At the PET-OMat-S (machine-learned potential) level, the Zr-In-Zn compound Zr3In2Zn in No. 123 (remark: without LO-TO splitting) shows a highest phonon wavenumber at q = 0 (without LO–TO splitting) of 184 cm⁻¹.

At the r²SCAN level, BaCaBi2O4I2 in Amm2 (+3% biaxial strain in the (001) plane, other dimensions held) (remark: without LO-TO splitting) shows a highest phonon wavenumber at q = 0 (without LO–TO splitting) of 511 cm⁻¹.

According to GGA-PBEsol, the strontium silver copper arsenide Sr2AgCuAs2 in No. 187 (remark: without LO-TO splitting) has a highest phonon wavenumber at q = 0 (without LO–TO splitting) of 213 cm⁻¹.

According to r²SCAN, K2InH5 in P4/mmm (remark: without LO-TO splitting) has a highest phonon wavenumber at q = 0 (without LO–TO splitting) of 1436 cm⁻¹.

At the r²SCAN level, B2Al3N3P2 in No. 160 (remark: without LO-TO splitting) shows a highest phonon wavenumber at q = 0 (without LO–TO splitting) of 935 cm⁻¹.

According to GGA-PBEsol, the Ag-Cu compound AgCu in No. 221 (remark: without LO-TO splitting) has a highest phonon wavenumber at q = 0 (without LO–TO splitting) of 200 cm⁻¹.

According to PET-OMat-S (machine-learned potential), the Mg-Y-Cu compound MgYCu4 in No. 216 (remark: without LO-TO splitting) has a highest phonon wavenumber at q = 0 (without LO–TO splitting) of 257 cm⁻¹.

According to GGA-PBEsol, SrHOI in P63mc (-2% biaxial strain in the (0001) plane) (remark: without LO-TO splitting) has a highest phonon wavenumber at q = 0 (without LO–TO splitting) of 3552 cm⁻¹.

Experiment gives VS2 (P-3m1) a highest zone-centre phonon of 390 cm⁻¹ (powder, 5 K, far-infrared absorption in a CsI pellet). According to DFT-LDA, 1T-VS2 (remark: without LO-TO splitting) has a highest phonon wavenumber at q = 0 (without LO–TO splitting) of 448 cm⁻¹.

According to r²SCAN, the hafnium nitride Hf4N in No. 221 (ε_[001] = -0.75%, uniaxial) (remark: without LO-TO splitting) has a highest phonon wavenumber at q = 0 (without LO–TO splitting) of 496 cm⁻¹.

According to GGA-PBEsol, the strontium hafnium vanadium oxide SrHfV2O8 in No. 12 (remark: without LO-TO splitting) has a highest phonon wavenumber at q = 0 (without LO–TO splitting) of 961 cm⁻¹.

According to HISS, the Pd-Ag-Zn compound Pd2AgZn in No. 225 (under 4 GPa pressure) (remark: without LO-TO splitting) has a highest phonon wavenumber at q = 0 (without LO–TO splitting) of 207 cm⁻¹.